DFT results

- Mn-Ni compound Mn2Ni [No. 62]: r2SCAN+rVV10 magnetic moment 0.00 μB per atom
- Hf-Ru-Bi compound HfRuBi [No. 216], (311) slab: r²SCAN γ_surf 1.14 J/m2
- C15 GdRh2(110): r²SCAN γ_surf 1.84 J/m2
- Mg2Pt5Si3 (magnesium platinum silicide) [No. 36]: r2SCAN+rVV10 magnetic moment 0.00 μB per atom
- L21 Mn2VSi: r²SCAN mean atomic volume 11.2 A^3/atom
- Nd2MnGaO6 (neodymium manganese gallium oxide) [No. 14]: HSE D_calc 7.15 g/cm^3, signed distance to the hull of all other phases (positive above) 25 meV/atom
- Sc2Zr3N4 (scandium zirconium nitride) [No. 164], C interstitial (C_i): r²SCAN binding energy of a single interstitial C atom 1.96 eV, excess volume of the cell with one added C atom over the pristine cell 2.1 Å³, change in total cell magnetisation on addition of one carbon atom -2.89 μ_B
- Nb-Mn-Pd compound NbMnPd6 [No. 123]: r²SCAN D_calc 10.77 g/cm^3, signed distance to the hull of all other phases (positive above) 48 meV/atom, crystal binding energy relative to isolated atoms 4.68 eV per atom, DOS at the Fermi level 0.26 per eV per atom
- Ti4GeN2 [Cmcm], temperature: 800: PET-MAD, anharmonic (SCPH), on a structure that the potential relaxed and DFT didn't static ω_min in the supercell (SCPH, ML potential, T = 800 K) 91 cm-1, static-limit frequency of the lowest-lying mode that doubles the unit cell, from SCPH at 800 K with a machine-learned force field 102 cm-1, static frequency of the lowest-lying zone-centre optic mode at 800 K by SCPH with a machine-learning interatomic potential 113 cm-1, anharmonicity score σ^A with quantum zero-point fluctuations at 800 K from SCPH using an MLIP 0.24, volume at 800 K from SCPH with a machine-learned potential 12.58 A^3/atom, SCPH phonon free energy at 800 K using a machine learning interatomic potential -131.4 meV/atom
- La4Ti3O12 (lanthanum titanium oxide) [No. 148]: HSE calculated minimum direct energy gap 4.65 eV, calculated band gap including spin-orbit coupling 4.62 eV, D_calc 6.37 g/cm^3, signed distance to the hull of all other phases (positive above) 28 meV/atom [measured: band gap = 3.95 eV (powder, diffuse reflectance onset)]
- HeSr6Pt21Ga36 [No. 174], spin-unpolarized: r²SCAN mean atomic volume 17.6 A^3/atom
- silicon monoselenide [No. 36]: r²SCAN D_calc 3.48 g/cm^3, signed distance to the hull of all other phases (positive above) 51 meV/atom, crystal binding energy relative to isolated atoms 3.94 eV per atom